When monoclinic In4(P2S6)3 (P21/c, #14) is calculated with revPBE+D3, the lattice constant a is 6.605 Å, the lattice constant b is 10.459 Å, the lattice constant c is 18.051 Å and the cell angle β is 107.76 degrees. When tetragonal Sr2ZnSn2OS6 (P-421m, #113) (on the r2SCAN structure) is calculated with r²SCAN with spin-orbit coupling, the computed band gap is 2.48 eV. When it is measured, the band gap is 3.52 eV. We ran LAK on cubic cerium hexaboride (Pm-3m, #221) (remark: in its own antiferromagnetic order) and found that its magnetic moment is 0.00 μB per atom. We ran r²SCAN on hexagonal Ti2GaN (P63/mmc, #194) and found that its isotropic shear modulus is 120 GPa, its isotropic Young's modulus is 292 GPa, its isotropic Poisson's ratio is 0.216, its elastic constant C11 is 326 GPa, its elastic constant C12 is 81.9 GPa and its elastic constant C13 is 106 GPa. We ran PBE0 on ilmenite (iron titanium trioxide) and found that its volume is 10.5 Å³ per atom. Measurements on FeTiO3 (R-3) find a volume of 10.53 Å³/atom (diffraction). We ran r²SCAN+D3 on orthorhombic sodium trifluoromanganate (Pnma, #62) and found that its isotropic shear modulus is 28.6 GPa, its isotropic Young's modulus is 75.4 GPa, its isotropic Poisson's ratio is 0.318, its elastic constant C11 is 129 GPa, its elastic constant C12 is 46.0 GPa and its elastic constant C13 is 57.8 GPa. We ran r²SCAN+rVV10 on 1T-titanium(IV) selenide and found that its cohesive energy is 4.74 eV per atom. In experiments on it, the cohesive energy is 4.49 eV per atom (heats of formation). When Ni3Ti-type TiPd3 is calculated with PBE0, the volume is 14.7 Å³ per atom. In the lab, TiPd3 (Pm-3m) shows a volume of 13.94 Å³/atom (diffraction). We ran HSEsol on full-Heusler Ni2HfSn and found that its Debye temperature is 328 K. When it is measured, the Debye temperature is 280 K (Heusler). We ran PBE0 on weissbergite (thallium antimony disulfide) (P-1, #2) and found that its computed least direct gap is 2.86 eV. In the lab, TlSbS2 (P-1) shows a smallest direct gap of 1.69 eV (300 K, reflectivity). We ran SCAN on AlB2-type zirconium boride and found that its formation energy is -1.04 eV per atom. Experiment gives ZrB2 (P6/mmm) a formation enthalpy of -76.7 kcal/mol, or -1.11 eV/atom (reference value adopted for thermochemical estimates). When cubic potassium mercuricyanide (Fd-3m, #227) is calculated with PBE0, the formation energy is 0.02 eV per atom. As measured, it has a formation enthalpy of -0.0303 eV/atom.